{"compound": "terbium cobalt carbide (TbCoC)", "space_group": "P4_2/mmc, tetragonal", "method": "r2SCAN", "volume [Å³ per atom]": 15.4}
{"compound": "lanthanum niobium oxide (LaNb3O9)", "space_group": "P2_1/m, monoclinic", "method": "HSE06", "volume [Å³ per atom]": 14.8}
{"compound": "lithium strontium nitride (LiSrN)", "space_group": "P4_2/mmc, tetragonal", "method": "B3LYP", "volume [Å³ per atom]": 18.2}
{"compound": "Zr2PbC", "space_group": "P63/mmc", "method": "r2SCAN", "volume [Å³ per atom]": 18.7}
{"compound": "CsI2F", "space_group": "P4/mmm, tetragonal", "method": "r2SCAN+rVV10", "volume [Å³ per atom]": 37.1}
{"compound": "Zr5GeSb3", "space_group": "P6_3/mcm, hexagonal", "method": "r2SCAN", "volume [Å³ per atom]": 21.2}
{"compound": "scandium hafnium nitride (ScHf2N3)", "space_group": "Immm, orthorhombic", "method": "r2SCAN", "volume [Å³ per atom]": 11.5}
{"compound": "gadolinium ruthenium boride (GdRu3B2)", "space_group": "P6/mmm, hexagonal", "method": "r2SCAN", "volume [Å³ per atom]": 13.2, "observed": "volume = 13.17 Å³/atom (diffraction)"}
{"compound": "Sr-Pd-Pb compound SrPdPb", "space_group": "Pnma, orthorhombic", "method": "r2SCAN", "volume [Å³ per atom]": 26.1}
{"compound": "lithium copper germanide (LiCuGe)", "space_group": "P-6m2, hexagonal", "method": "r2SCAN", "volume [Å³ per atom]": 14.2}
{"compound": "thallium beryllium chloride (Tl2BeCl4)", "space_group": "P2_1/m, monoclinic", "method": "r2SCAN+rVV10", "volume [Å³ per atom]": 26.0}
{"compound": "CsCl-type RhMg", "method": "PBEsol", "volume [Å³ per atom]": 14.6, "observed": "volume = 14.88 Å³/atom (diffraction)"}